Calculated properties

V (vanadium) (Im3̄m, no. 229) | r2SCAN | V/N 13.3 Å3/atom; vs observed: volume = 13.85 Å³/atom (300 K, diffraction)
Ru₂MoTiP₂ (P2₁/m, no. 11) | r2SCAN | D_calc 8.31 g/cm3 | signed distance to the hull of all other phases (positive above) -13 meV atom⁻¹ | E_coh 5.79 eV atom⁻¹ | DOS(E_F) 0.38 per eV per atom
Be₂CaAs₂ (I4/mmm, no. 139) | r²SCAN+rVV10 | heat of formation -0.69 eV atom⁻¹
crystal of CuInSe₂ grown at anion share 1, copper share 0.5 and a temperature of 450 °C, with lithium doping of 10^18 per cm³ | Our DFT code (r²SCAN) | E_A − E_V 0.0386 eV
WS₂:Nb (25% MoS₂, [Nb] = 10^17.5 cm⁻³, growth temperature 1025 °C, anion share 1) | VASP (PBEsol) | log₁₀ of the valence-band hole concentration in cm⁻³ 17.19 | E_A − E_V 0.107 eV | dopant supersaturation -1.46 eV
Zn₃CuTe₄(101̄0) surface (P6₃mc, no. 186) | PBE | vacuum work function 5.43 eV
LiLuO2 (R-3m) | r2SCAN | total magnetic moment per atom 0.00 μ_B/atom
HoOsIrP2 (P4/nmm) | r2SCAN (remark: 4f moments left out) | total magnetic moment per atom 0.00 μ_B/atom
as-grown Si:Ga (Ga concentration 10^19.55 cm⁻³, growth at 1200 °C) | HSE (25% exact exchange in Si, 33% in Ge) defect energies with mass action | log₁₀ of the valence-band hole concentration in cm⁻³ 19.55 | log₁₀ of the solute saturation concentration in cm⁻³ 20.06 | dopant supersaturation -0.274 eV
TaS₂I₂ (P1̄, no. 2) | DD-RSH-CAM | theoretical fundamental gap at the DD-RSH-CAM level 2.51 eV
CdCaSi (P6₃/mmc, no. 194) | PBEsol | heat of formation -0.38 eV atom⁻¹
WO₂I₂ (tungsten diiodide dioxide) (I4/mmm, no. 139) | rev-vdW-DF2 | total magnetic moment per atom 0.00 μ_B/atom